DFT results

crystal & symmetry & system & theory & electron affinity χ [eV] & expt. \\
\hline
Sc₂InN₃ & - & thin film exposing the (001) face, approximately 10 Å thick, {110} in cubic notation & revPBE & 2.52 & - \\
Al₂O₃ & - & thin film exposing the (100) face, ~12 Å thick, outermost Al replaced by Ga & HSE06@PBE & 3.19 & - \\
(001)-oriented rock-salt RbCl surface & Fm3̄m, #225 & t_film = 9.8 Å & PBE+D3 & 1.21 & RbCl (Fm-3m): electron affinity = 0.5 eV (film, photoelectric yield with synchrotron radiation) \\
(010)-oriented CaZnF₄ surface & Cmmm, #65 & t_film = 14.1 Å & PBE0@PBE & 2.60 & - \\
α-Sn & Fd-3m & (001) surface, 9.8 Å film, hydrogen-capped & PBE+D3(BJ) & 3.87 & - \\
(110)-oriented 3C-SiC surface & - & 9.2 Å thick hydrogen-passivated film & HSE06 & 2.77 & - \\
3R-GaSe & - & 2D sheet, thickness of 3 layers & PBE+D3 & 3.94 & GaSe (phase not stated): electron affinity = 3.35 eV \\
(112̄0)-oriented Cd₃S₂Se surface & P3m1, #156 & t_film = 4.3 Å & LDA & 4.12 & - \\